First-principles data

crystal, symmetry, case, functional, remark, result, expt.
monoclinic Si2GeO6, C2, (010) in-plane biaxial strain of -1.6%, DFT-PBE, without LO-TO splitting, highest optical phonon frequency at Γ 1080 cm^-1, -
PdNi, Imma, -, DFT-PBE, doubtful: it includes the strain energy of another functional's geometry, energy relative to the ordered R-3m structure -9.904 meV/atom, -
1T-TiSe2, P-3m1, -, PBE+D3(BJ), -, volume 20.5 A^3/atom, volume 21.60 Å³/atom (diffraction)
In2GaAlSe6, R3, -, DFT-PBEsol, -, Voigt–Reuss–Hill shear modulus 21.69 GPa; aggregate Young's modulus Y (VRH) 58.99 GPa; elastic stiffness c11 111.1 GPa; elastic stiffness c12 63.95 GPa; elastic stiffness c13 44.47 GPa; elastic stiffness c33 106.9 GPa, -
ThOs2Si2, I4/mmm, +3% uniaxial strain along [001], SevenNet-0 (machine-learned potential), without LO-TO splitting, highest optical phonon frequency at Γ 326 cm^-1, -
cubic KTaO3, -, -, DFT-PBEsol, -, compression modulus 203 GPa, "bulk modulus 235 GPa (cubic perovskite, adiabatic)"
hexagonal Be2TaVC2, P-6m2, (10-10) in-plane biaxial strain of -0.75%, PET-OMat-S (machine-learned potential), -, E_strain 1.497 meV/atom; direction-averaged in-plane stress σip (positive for tension) -3.742 GPa, -
TaNbC2, P-3m1, -, SevenNet-0 (machine-learned potential), without LO-TO splitting, highest optical phonon frequency at Γ 632 cm^-1, -
Cs2AuF4, I4/mmm, "+2.4% biaxial strain in the (001) plane, other dimensions held", DFT-PBEsol, -, DOS near EF (about ±0.2 eV) 0.325 states/eV per atom; E_strain 3.025 meV/atom; direction-averaged in-plane stress σip (positive for tension) 1.372 GPa, -
chalcopyrite ZnSnP2, I-42d, (100) in-plane biaxial strain of +2.4%, DFT-PBEsol, -, calculated smallest direct gap 0.533 eV, unstrained ZnSnP2 (I-42d): band gap 1.68 eV
tetragonal BaSrZrNbO6, P4mm, -, SevenNet-0 (machine-learned potential), -, volume 14.6 A^3/atom, -
monoclinic TaNbMo2S8, Pm, -3.6% uniaxial deformation along [010], r2SCAN+rVV10, -, DOS near EF (about ±0.4 eV) 0.462 states/eV per atom, -